DFT results

When Sn₂Sc₆C (P3̄m1) is calculated with DFT (PBEsol), the ΔHf is -0.66 eV/atom.
When Ti₃ZrSb₂P₂ (P3m1) is calculated with MS-B86bl, the ΔHf is -0.99 eV/atom.
We ran HSE06 hybrid DFT on YNiAl5 (P4/mmm) (remark: doubtful: it includes the strain energy of another functional's geometry) and found that its ΔHf is -0.51 eV/atom.
We ran r2SCAN meta-GGA on Bi₂S₃ (P4̄2₁c) and found that its average volume per atom is 30.2 Å3/atom. Experiment gives Bi2S3 (Pnma) a volume of 24.91 Å³/atom (diffraction).
When CoFeTiSi (F4̄3m) (-0.75% biaxial strain in the (001) plane) is calculated with DFT (PBEsol), the DOS near EF (about ±0.2 eV) is 0.502 states/eV per atom, the average band velocity magnitude at EF is 2.158 10⁵ m/s, the spin polarisation in the vicinity of the Fermi level is 93.07 %, the largest local spin magnetic moment μ_spin is 0.581 Bohr magnetons, the strain-induced change in total energy is 1.210 meV atom⁻¹ and the direction-averaged in-plane stress σip (positive for tension) is -2.219 GPa.
When SnHfO₄ (Cmmm) (-4.5% biaxial strain in the (001) plane) is calculated with HSE06 hybrid DFT, the calculated min. direct gap is 4.475 eV.
When TaLi₂CsS₄ (I4̄2m) is calculated with Hartree-Fock, the C11 is 26.98 GPa, the C12 is 32.21 GPa, the C13 is 12.11 GPa, the C33 is 30.01 GPa, the C44 is 5.60 GPa and the ω_max(Γ) of the simulation cell is 458.5 1/cm.
We ran PET-OMat-S (machine-learned potential) on MoZrN (P4/nmm) (-1% uniaxial strain along [110]) and found that its average volume per atom is 13.5 Å3/atom.
When SnSc₂Se₄ (Fd3̄m) is calculated with PET-MAD-S 1.6 (machine-learned potential), the shear modulus (VRH average) is 3.24 GPa, the Young's modulus (Voigt–Reuss–Hill average) is 9.53 GPa, the C11 is 57.53 GPa, the C12 is 47.47 GPa, the C44 is 2.40 GPa and the Hill-averaged Poisson ratio is 0.469.
We ran PET-OMAD-S (machine-learned potential) on MgSe (R3m) and found that its average volume per atom is 26.2 Å3/atom.
When MgCd₂STe₂ (P3m1) is calculated with MS-PBEl, the ΔHf is -0.62 eV/atom.
When Sr₂SSe (R3m) is calculated with r2SCAN meta-GGA, the calculated band gap is 2.79 eV.